Computed values

When monoclinic Pd<sub>2</sub>SeS<sub>3</sub> (space group P2<sub>1</sub>, #4) (-0.8% isotropic strain within the (001) plane) is calculated with HSE06, the calculated band gap is 0.94 eV.
When C5H5Cl3Ti (space group P21/m) is calculated with r2SCAN+D3(BJ), the volume is 14.1 Å³ per atom. When it is measured, the volume is 14.71 Å³/atom (296 K, diffraction).
When trigonal La<sub>3</sub>Y<sub>2</sub>AlO<sub>9</sub> (space group P3m1, #156) is calculated with M11, the calculated band gap is 9.72 eV.
We ran HSE06 on MgZrTe2 (space group P63/mmc) and found that its calculated smallest direct gap is 0.676 eV.
When L10 NiPt (space group P4/mmm, #123) ([001]–[100] shear strain: +3%) is calculated with PBEsol+DMFT, the largest lasting moment of a d shell in the paramagnet is 0.328 μB, the largest instantaneous moment of a d shell is 1.065 μB and the mass enhancement of the quasiparticles is 1.647.
We ran HSE06 on cubic MnGa<sub>4</sub> (space group Im-3m, #229) ([110]–[001] shear strain: +3%) (remark: not the ground state) and found that its net magnetic moment is 0.20 μB per atom.
We ran HSE06 on AuSn2Sb3 (space group Cm) and found that its density of states within about 0.4 eV of the Fermi level is 0.191 states/eV per atom.
We ran PBEsol on Ni2Ge (space group P4/nmm) (+2% biaxial strain in the (001) plane) and found that its density of states within about 0.2 eV of the Fermi level is 0.301 states/eV per atom, its energy relative to the unstrained cell is 7.872 meV/atom and its mean in-plane stress, positive in tension is 5.104 GPa.
When Mn2AgAl3 (space group P4/mmm) is calculated with PBEsol (remark: without LO-TO splitting), the highest zone-center phonon frequency is 347 cm⁻¹.
We ran PBEsol on orthorhombic Lu<sub>5</sub>BiS<sub>4</sub> (space group Immm, #71) and found that its bulk modulus is 94 GPa.
We ran rVV10 on C7H7NO3S (space group P-1) (at 4 GPa) (remark: without LO-TO splitting) and found that its highest zone-center phonon frequency is 3200 cm⁻¹.
We ran rev-vdW-DF2 on trigonal In<sub>7</sub>GaSe<sub>4</sub>S<sub>4</sub> (space group P3m1, #156) (uniaxial strain ∥ [0001]: -0.75%) and found that its hole mass (harmonic mean over directions) is 0.170 m_e, its energy relative to the unstrained cell is 0.193 meV/atom and its uniaxial stress, positive in tension is -0.254 GPa.
We ran PBEsol on orthorhombic Ta<sub>2</sub>Nb<sub>2</sub>Ir<sub>5</sub> (space group Immm, #71) and found that its formation energy is -0.53 eV per atom.
When orthorhombic Cd<sub>2</sub>SnSiAs<sub>4</sub> (space group Aem2, #39) is calculated with r2SCAN, the density is 5.314 g/cm³, the mean distance to the nearest neighbour is 2.450 Å, the lattice constant a is 8.516 Å, the lattice constant b is 8.498 Å and the lattice constant c is 11.59 Å.
We ran r2SCAN on Mn2Li3Au3 (space group Pmmm) (remark: not the ground state) and found that its density of states within about 0.2 eV of the Fermi level is 0.405 states/eV per atom, its spin polarisation near the Fermi level is -36.78 % and its largest spin moment on one atom is 4.295 μB.
We ran r2SCAN0 on monoclinic Sn<sub>2</sub>Ge<sub>2</sub>SeTe<sub>3</sub> (space group Pm, #6) (uniaxial strain ∥ [010]: -0.8%) and found that its calculated smallest direct gap is 1.706 eV.
We ran PBEsol on MnO (space group R3m) (remark: not the ground state) and found that its volume is 13.3 Å³ per atom. Measurements on MnO (Fm-3m) find a volume of 10.99 Å³/atom (diffraction).
When TlNO2 (space group P3121) (+2.4% biaxial strain in the (0001) plane, other dimensions held) is calculated with SG4 (remark: doubtful), the hole mass (harmonic mean over directions) is 1.798 m_e.
When monoclinic C<sub>20</sub>H<sub>12</sub>F<sub>2</sub>N<sub>4</sub>O<sub>4</sub> (space group C2/c, #15) (+1.5% isotropic strain within the (100) plane) is calculated with RS-DDH, the calculated band gap is 3.70 eV.
We ran HSE06+D3(BJ) on triclinic C<sub>6</sub>H<sub>11</sub>NO<sub>2</sub> (space group P-1, #2) (remark: doubtful) and found that its hole mass (harmonic mean over directions) is 3.605 m_e.
When ZrTaN2 (space group Pmma) is calculated with r2SCAN, the density is 11.07 g/cm³, the mean distance to the nearest neighbour is 2.240 Å, the lattice constant a is 5.539 Å, the lattice constant b is 3.059 Å, the lattice constant c is 5.312 Å and the mean distance from the Zr site to its 6 nearest neighbours is 2.246 Å.
When rhombohedral Sc<sub>5</sub>SeP<sub>4</sub> (space group R-3m, #166) is calculated with HSE06, the volume is 19.0 Å³ per atom.
We ran revPBE0 on orthorhombic ScAgHfSe<sub>4</sub> (space group Imma, #74) and found that its calculated band gap is 1.84 eV.
We ran LDA on tetragonal Tl<sub>2</sub>VSCl<sub>5</sub> (space group I4mm, #107) (+1% isotropic strain within the (001) plane) and found that its calculated smallest direct gap is 0.626 eV.